DFT results

compound & symmetry & system & measured & functional & remark & result \\
\hline
ordered Sn$_{0.5}$Ge$_{0.5}$O & P4/nmm, No. 129 & -0.75% biaxial strain in the (001) plane & - & rVV10 & - & computed band gap 0.99 eV \\
PtAgGa4 & P4/mmm & - & - & SevenNet-l3i5 (machine-learned potential) & - & lowest optical phonon at the zone centre (negative if imaginary) 12.64 cm⁻¹ \\
Co$_{5}$RuTaCu & Pmm2, No. 25 & - & - & PBEsol & - & formation energy 0.03 eV per atom \\
GaAlMn$_{6}$C$_{2}$ & P4/mmm, No. 123 & - & - & SevenNet-0 (machine-learned potential) & - & lowest optical phonon at the zone centre (negative if imaginary) -74.10 cm⁻¹ \\
Pb2SrIrO6 & Fm-3m & at 12 GPa & - & PBEsol & - & density of states within about 0.2 eV of the Fermi level 0.513 states/eV per atom \\
Zn$_{5}$MgO$_{6}$ & Cm, No. 8 & -3.6% biaxial strain in the (001) plane & - & PBE & - & mean electron effective mass 0.18 electron masses \\
NbVO$_{4}$ & Cmmm, No. 65 & at 16 GPa & - & PBEsol & - & longest distance from V to its first shell of neighbours 1.923 Å; change in volume -5.875 % \\
CaCu5-type Cu$_{5}$Sr & P6/mmm, No. 191 & +4.5% biaxial strain in the (0001) plane & unstrained Cu5Sr (P6/mmm): a = 5.261, c = 4.058 Å (diffraction) & r²SCAN & - & lattice constant a 5.480 Å; lattice constant c 3.824 Å; density 6.770 g/cm³; mean distance to the nearest neighbour 2.595 Å; shortest distance from Cu to its first shell of neighbours 2.481 Å; longest distance from Cu to its first shell of neighbours 2.740 Å \\
anatase titanium(IV) oxide & I4$_{1}$/amd, No. 141 & +2% uniaxial strain along [110] & - & GFN1-xTB (tight binding) & - & energy relative to the unstrained cell 2.313 meV/atom; uniaxial stress, positive in tension 3.648 GPa \\
PdTi$_{2}$TaSi$_{4}$ & Pmmm, No. 47 & - & - & PBEsol & - & density of states within about 0.2 eV of the Fermi level 0.697 states/eV per atom \\
ZrHfGeO$_{6}$ & P3m1, No. 156 & - & - & GW (G0W0 from PBE) & - & computed smallest direct gap 3.366 eV \\
Tl$_{2}$KAsO$_{4}$ & I-42m, No. 121 & - & - & HSE06 & - & computed smallest direct gap 1.648 eV \\
Al$_{8}$Te$_{4}$Se$_{3}$S & P3m1, No. 156 & -1.2% biaxial strain in the (0001) plane & - & r2SCAN+D3(BJ) & - & computed smallest direct gap 1.894 eV \\
ZrNbC$_{2}$ & P4/nmm, No. 129 & - & - & PBEsol & - & formation energy -0.78 eV per atom \\
Ti$_{2}$PbSrO$_{6}$ & P4/mmm, No. 123 & -3% uniaxial strain along [001] & - & PET-MAD-S 1.6 (machine-learned potential) & - & energy relative to the unstrained cell 10.00 meV/atom; uniaxial stress, positive in tension -9.236 GPa \\
Sr2TiRuO6 & P4/mmm & - & - & SevenNet-0 (machine-learned potential) & - & volume 12.4 Å³ per atom \\
hafnium(IV) silicate & Ima2, No. 46 & -1% uniaxial strain along [100] & - & PBE & - & mean electron effective mass 0.81 electron masses \\
ordered AlP$_{0.5}$As$_{0.5}$ & P-4m2, No. 115 & - & - & PBEsol & - & density 3.071 g/cm³; mean distance to the nearest neighbour 2.399 Å; lattice constant a 3.940 Å; lattice constant c 5.569 Å; mean distance from the Al site to its 4 nearest neighbours 2.413 Å \\
HfSnS2Se2 & - & sheet, on the lattice of HfTiS2Se2 & - & PBEsol & - & mean distance to the nearest neighbour 2.538 Å; height between the outermost atoms 3.247 Å; mean distance from the Sn site to its 6 nearest neighbours 2.611 Å \\
AlIn$_{2}$As$_{3}$ & I-4m2, No. 119 & - & - & PBE & - & bulk modulus 54 GPa \\
BiLa$_{2}$ & I4/mmm, No. 139 & +2.25% biaxial strain in the (001) plane & - & PBEsol & - & density of states within about 0.2 eV of the Fermi level 1.411 states/eV per atom; energy relative to the unstrained cell 8.702 meV/atom; mean in-plane stress, positive in tension 1.937 GPa \\
HfNbO4 & Pmn21 & - & - & MACE-MPA-0 (machine-learned potential) & - & bulk modulus 87 GPa \\
Zn2FeSi & Fm-3m & - & - & SevenNet-l3i5 (machine-learned potential) & not the ground state & lowest optical phonon at the zone centre (negative if imaginary) 116.7 cm⁻¹ \\
ordered Sc$_{0.5}$In$_{0.5}$N & P3m1, No. 156 & - & - & PBE0 & - & computed smallest direct gap 3.242 eV \\
AuInO & Cmme, No. 67 & at 6 GPa & - & PBEsol & - & volume 17.5 Å³ per atom \\
Hf$_{3}$SiO$_{8}$ & C2/m, No. 12 & - & - & PBE & - & hole mass (harmonic mean over directions) 2.410 m_e \\
Hf2Zr2AuCu & C2/m & - & - & PBEsol & - & shortest distance from Zr to its first shell of neighbours 2.851 Å; longest distance from Zr to its first shell of neighbours 3.279 Å \\
Sn2S3Se & P3m1 & -0.75% biaxial strain in the (0001) plane & - & HSE06@PBE & - & computed band gap 1.13 eV \\
ordered SnSe$_{0.4}$Te$_{0.6}$ & R-3m, No. 166 & +2.4% uniaxial strain along [0001], other dimensions held & - & PBEsol & - & energy relative to the unstrained cell 3.418 meV/atom; uniaxial stress, positive in tension 1.555 GPa \\
1T-VTe2 & P-3m1 & - & VTe2 (C2/m): volume 24.47 Å³/atom (diffraction) & r²SCAN & doubtful & volume 27.7 Å³ per atom \\
6H-carborundum & P6$_{3}$mc, No. 186 & started as P63mc (form 2) & band gap 2.86 eV (6H, 298 K, indirect) & mBJ & - & computed band gap 2.96 eV \\
ScCuCs$_{2}$Cl$_{6}$ & P-3m1, No. 164 & - & - & B3LYP & - & computed band gap 3.85 eV \\